Computed values

| crystal | symmetry | theory | result | observed |
|---|---|---|---|---|
| tetragonal Hf2Pd9Sb (hafnium palladium antimonide) | P4/mmm | r2SCAN | volume per atom 15.9 Å^3/atom | - |
| orthorhombic Sc4AuSbO | Cmcm | r2SCAN | wavelength of the reflectance dip 460 nm; reflectance at the dip 33 % | - |
| ZnInGaO4 | R3m | HSE06 | theoretical smallest valence-to-conduction band separation at the same k-point 3.02 eV; theoretical E_gap with SO coupling 3.00 eV | ZnInGaO4 (R-3m): band gap 3.5 eV (single crystal), band gap 3.27 eV (powder, optical gap) |
| tetragonal La2IrPdAs2O2 | P-4m2 | r2SCAN | CIELAB lightness L* 62; CIE 1976 a* coordinate -9; b* coordinate in CIELAB colour space -5; C* (CIELAB color) 10 | - |
| hexagonal V4InAlN2 (vanadium indium aluminum nitride) | P-6m2 | r2SCAN | aluminum 3p occupation number per atom 2.3; mean energy of the filled aluminum 3p states measured from the Fermi level -3.51 eV; nitrogen 2p occupation number per atom 4.1; mean energy of the filled nitrogen 2p states measured from the Fermi level -6.33 eV | - |
| YAlS3 | Ama2 | r2SCAN+rVV10 | valence-band density-of-states effective mass 3.9 m₀; VB effective density of states at 300 K 1.9e+20 per cm³; ΔE(VB1–VB2) 0.10 eV | - |
| monoclinic Pd-Au-Sn compound PdAuSn4 | P21/c | r2SCAN | average QTAIM atomic volume of Pd 21.8 Å^3; average QTAIM atomic volume of Au 25.4 Å^3; average QTAIM atomic volume of Sn 23.7 Å^3 | - |
| monoclinic Na2CrSiO4(CO3) | P21/m | r2SCAN+U | main component Vzz of the EFG tensor at Na -0.91 ×10²¹ V/m²; ηQ(Na) 0.89; absolute value of the nuclear quadrupole coupling constant of sodium 2.29 MHz; frequency of the uppermost Na NQR line 1.29 MHz; main component Vzz of the EFG tensor at Cr -7.35 ×10²¹ V/m²; ηQ(Cr) 0.75 | - |
| monoclinic BaMo2TeO9 | P21 | r2SCAN | elastic stiffness constant C11 78.0 GPa; elastic stiffness constant C12 32.4 GPa; elastic stiffness constant C13 31.8 GPa; elastic stiffness constant C22 116 GPa; elastic stiffness constant C23 47.0 GPa; elastic stiffness constant C33 110 GPa | - |
| YZrBi | P4/nmm | r2SCAN+rVV10 | main component Vzz of the EFG tensor at Bi 2.55 ×10²¹ V/m²; ηQ(Bi) 0.00; absolute value of the nuclear quadrupole coupling constant of bismuth 26.0 MHz; frequency of the uppermost Bi NQR line 4.34 MHz | - |
| monoclinic FePdSb6 (iron palladium antimonide) | C2/m | r2SCAN | DOS(EF) 0.003 per eV per atom | - |
| tetragonal La-Pt-Zn-Ga compound La2PtZn3Ga4 | P-4m2 | r2SCAN | Fermi-level density of states g(EF) in the presence of SOC 0.38 per eV per atom | - |